We ran DFT (r2SCAN) on TlV8Se14S2 [Pm] and found that its average volume per atom is 25.4 Å^3/atom.
We ran DFT (r2SCAN) on tetragonal Ga4 Zr1 [P4/mmm, #123] (spin-paired calculation) and found that its average volume per atom is 17.6 Å^3/atom.
When rhombohedral B16 Hg2 Ta3 V6 [R-3m, #166] is calculated with DFT (r2SCAN), the average volume per atom is 9.4 Å^3/atom.
When monoclinic Cs1 P2 S6 Sm1 [P2_1, #4] is calculated with DFT (r2SCAN), the average volume per atom is 27.0 Å^3/atom.
When monoclinic C4 Ir1 Yb3 [C2/m, #12] is calculated with r2SCAN+rVV10, the average volume per atom is 15.1 Å^3/atom.
We ran DFT (r2SCAN) on orthorhombic tungsten monoboride and found that its average volume per atom is 10.3 Å^3/atom. In experiments on WB (I41/amd), the volume is 10.27 Å³/atom (diffraction).
When NaSi13C12H9 [P1] is calculated with DFT (r2SCAN), the average volume per atom is 11.8 Å^3/atom.
We ran HSEsol on tetragonal Ba12 Pd1 S28 Zn12 Zr1 [I4/m, #87] and found that its average volume per atom is 23.5 Å^3/atom.
When Heusler Co2NbAl [Fm-3m, #225] is calculated with DFT (r2SCAN), the average volume per atom is 13.1 Å^3/atom.
We ran DFT (r2SCAN) on cubic Al4 F24 In1 Na3 Rb8 [Pm-3m, #221] and found that its average volume per atom is 15.1 Å^3/atom.
When Fe24TeS47 [Pm] is calculated with HSEsol, the average volume per atom is 13.2 Å^3/atom.
When monoclinic B2 Fe5 O12 Rh1 [P2_1/m, #11] is calculated with r2SCAN+U, the average volume per atom is 9.7 Å^3/atom.
When tetragonal Cs1 Ga4 Ge2 Ir1 [P4/mmm, #123] is calculated with r2SCAN+rVV10, the average volume per atom is 22.6 Å^3/atom.
We ran r2SCAN+U+rVV10 on trigonal Bi1 Ni2 O14 Re2 Ta1 [P3, #143] and found that its average volume per atom is 13.6 Å^3/atom.
We ran DFT (r2SCAN) on triclinic Al1 Cr1 O7 V1 [P-1, #2] and found that its average volume per atom is 12.7 Å^3/atom.
When triclinic Ga2 In1 Mn1 O6 [P-1, #2] is calculated with hybrid DFT (HSE06), the average volume per atom is 11.7 Å^3/atom.